[PBEsol] MoGe2 (molybdenum digermanide) (#180): volume = 15 Å³/atom; vs measured: MoGe2 (Pnma): volume = 15.65 Å³/atom (diffraction)
[bond-order (force field)] CdSe (cadmium(II) selenide) (#160): volume = 28 Å³/atom; vs measured: CdSe (P63mc): volume = 28.05 Å³/atom (diffraction)